ZnFeGe2O6 in C2/c, (010) surface | r2SCAN meta-GGA | electron work function 4.23 eV
Ag<sub>2</sub>BeSiTe<sub>4</sub> in I-4, #82 | r2SCAN+rVV10 | shear modulus of elasticity 20 GPa | E 52 GPa
Hf2TaMn3 in P4/mmm | r2SCAN meta-GGA | calculated density 12.52 g/cc | energy relative to competing phases 116 meV per atom | atomisation energy per atom 5.09 eV atom⁻¹ | electronic density of states at the Fermi level N(E<sub>F</sub>) 0.66 per eV per atom
AgCuZnGeTe<sub>4</sub> (110) surface in I-4, #82 | r2SCAN meta-GGA (remark: on (110), nearest to Ge) | dissociative adsorption barrier of gas-phase H<sub>2</sub> (r2SCAN) 0.74 eV
AgVTeO<sub>6</sub> (0001) surface in P-31c, #163 | r2SCAN+U | H adsorption energy at an anion site -1.30 eV
MgCoGa2 in Cmcm | r2SCAN meta-GGA | calculated density 6.09 g/cc | energy relative to competing phases 76 meV per atom | atomisation energy per atom 3.17 eV atom⁻¹ | electronic density of states at the Fermi level N(E<sub>F</sub>) 0.52 per eV per atom
Ni3InN in Pm-3m, (100) surface | r2SCAN meta-GGA | meta-GGA (r2SCAN) adsorption energy for *H -0.21 eV
chalcopyrite AgInS<sub>2</sub> | the study of doping limits (r2SCAN, against HSE06's band edges) | p-type pinning level E<sub>pin</sub> − E<sub>VBM</sub> 0.08 eV | n-type dopability limit below the conduction-band minimum (CBM) -0.181 eV
MgNi<sub>2</sub>O<sub>3</sub> (010) surface in Immm, #71 | r2SCAN+U | γ<sub>surf</sub> 1.13 J/m2
Mg2SeS in R-3m | HSEsol | atomic volume 18.6 Å³/atom
InSbTe4 in C2/m | r2SCAN+rVV10 | shear modulus of elasticity 14 GPa | E 38 GPa
Pd<sub>5</sub>Au<sub>2</sub>Sb (116) surface in I4/mmm, #139 | r2SCAN meta-GGA | electron work function 4.94 eV
C36 ZrFe2 in P63/mmc | r2SCAN meta-GGA | ΔE<sub>f</sub> -0.20 eV atom⁻¹; vs experimental value: ZrFe2 (Fd-3m): formation enthalpy -0.259 eV per atom (give or take 0.021, at 298 K, from a review of thermodynamic studies)
Dy<sub>2</sub>MgSnO<sub>6</sub> in P2<sub>1</sub>/c, #14 | r2SCAN meta-GGA (remark: 4f moments left out) | magnetic moment 0.00 μB/atom
Ag2HgSnTe2Se2 in P1, (011) surface | r2SCAN+rVV10 | γ<sub>surf</sub> 0.34 J/m2
rock-salt TaC in Fm-3m, (100) surface | r2SCAN meta-GGA | electron work function 3.59 eV; vs experimental value: TaC (Fm-3m): work function 4.38 eV
Y<sub>2</sub>CuGeBi (11-28) surface in P6<sub>3</sub>/mmc, #194 | r2SCAN meta-GGA | γ<sub>surf</sub> 1.08 J/m2
SrGeSe<sub>2</sub> in Pmc2<sub>1</sub>, #26 | r2SCAN meta-GGA | ΔE<sub>f</sub> -1.28 eV atom⁻¹
ordered HgTe<sub>0.8</sub>Se<sub>0.2</sub> (11-20) surface in R3m, #160 | r2SCAN meta-GGA | γ<sub>surf</sub> 0.15 J/m2
MgCdZn<sub>2</sub>Se<sub>4</sub> in I-4, #82 | r2SCAN+rVV10, without spin-orbit coupling, over all directions | conduction-band effective mass 0.15 m_e
AuCd3 in P63cm | r2SCAN+rVV10, harmonic | frequency of the lowest-lying optic mode at the Brillouin-zone centre (r²SCAN, imaginary taken as negative) -14 cm^-1 | maximum Γ-point phonon frequency ω<sub>max</sub> (r²SCAN, no non-analytic term correction) 163 cm^-1 | lowest r2SCAN phonon frequency at zone-boundary points q = G/2 (negative if imaginary) -2 cm^-1 | max. imag. phonon freq. (r2SCAN, listed as negative, 0 if none) -14 cm^-1 | maximum phonon energy ħω_max (r²SCAN) 167 cm^-1
boron nitride in #216, copper on the boron site | r2SCAN, against HSE06's band edges | position of the defect's donor level below E<sub>CBM</sub> 4.63 eV | acceptor ionization energy 2.33 eV | energy separation between the deepest defect level and the nearest band edge 2.33 eV | defect-related photoluminescence (PL) peak energy 3.04 eV | defect capture barrier E<sub>b</sub> (classical) 5.51 eV
PtZn<sub>15</sub>Sn<sub>16</sub>Sb<sub>16</sub>P<sub>16</sub> in P1, #1 | r2SCAN+rVV10 | calculated density 5.45 g/cc | energy relative to competing phases 55 meV per atom | atomisation energy per atom 3.08 eV atom⁻¹ | electronic density of states at the Fermi level N(E<sub>F</sub>) 0.00 per eV per atom
Hf4BC3 in Pm-3m, (100) surface, slab: large | r2SCAN meta-GGA | CO adsorption energy (r2SCAN) -2.59 eV
Zn<sub>2</sub>SiO<sub>4</sub> in I-42d, #122 | an optimally tuned hybrid (PBE-based) | optimally tuned α<sub>SR</sub> 32.1 % | WF spread Ω for the orbital used to tune the hybrid 0.86 Å²
MnSiO<sub>3</sub> (110) surface in C2/c, #15 | r2SCAN meta-GGA | ionization energy 5.73 eV
Ba<sub>5</sub>Sb<sub>2</sub>O<sub>2</sub> in Cc, #9 | DD-r2SCANH with spin-orbit coupling | minimum direct energy gap less the fundamental gap with the dielectric-dependent hybrid DD-r²SCANH 0.06 eV
PdCrTe<sub>4</sub> in P2/m, #10 | r2SCAN+rVV10 | maximum magnetic moment on an individual atom 3.03 μB | magnetisation μ<sub>0M</sub> 0.00 T | modulus of the electron spin polarization P(E<sub>F</sub>) 0.00 % | ferromagnetic stabilization energy relative to the lowest competing magnetic order -25 meV per magnetic atom
Ca<sub>7</sub>Mo<sub>4</sub>O<sub>19</sub> in C2/m, #12 | r2SCAN meta-GGA | calculated density 4.46 g/cc | energy relative to competing phases 93 meV per atom | atomisation energy per atom 5.79 eV atom⁻¹
MnW<sub>7</sub>Si<sub>16</sub>O<sub>48</sub> in C2, #5 | r2SCAN+U | ΔE<sub>f</sub> -2.67 eV atom⁻¹
wurtzite-stannite Cu<sub>2</sub>CdSiS<sub>4</sub>, face: (1 1 0) | a search for surface states (r2SCAN) | calculated total extent of surface states into the band gap 0.00 eV | calculated energy by which filled surface states extend into the bandgap 0.00 eV | calculated extent of unoccupied surface states into the band gap 0.00 eV
Mn<sub>2</sub>NiPtSb<sub>2</sub> in R3m, #160 | r2SCAN meta-GGA | magnetic moment 1.38 μB/atom